DFT results

Mg2C3 [P21/c], Cl substituting for C (2-fold site), 1 in 18 by HSE06 hybrid DFT -> theoretical widest gap near the Fermi level 1.167 eV, theoretical gap between filled and empty levels 1.167 eV, net spin moment of the cell 1 μB, largest spin moment on one atom 0.172 μB
monoclinic Zn5S2SeTe2 [Cm], neutral Se self-interstitial, supercell of 30 atoms by DFT (PBEsol) -> theoretical widest gap near the Fermi level 1.206 eV, theoretical gap between filled and empty levels 1.206 eV
rhombohedral LaGaO3 [R-3c] by BLYP+U+SOC -> theoretical widest gap near the Fermi level 3.812 eV, theoretical gap between filled and empty levels 3.812 eV [experiment: LaGaO3 (orthorhombic perovskite, Pnma): band gap 4.4 eV]
orthorhombic Ga3Al2N5 [Imm2], Pb incorporated on the Ga sublattice (site 1 of 2), 1 out of 15 by DFT-LDA -> theoretical widest gap near the Fermi level 1.849 eV, theoretical gap between filled and empty levels 0.000 eV [experiment: Al0.4Ga0.6N (alloy, wurtzite, P63mc): band gap 4.22 eV (film, 295 K, optical transmission)]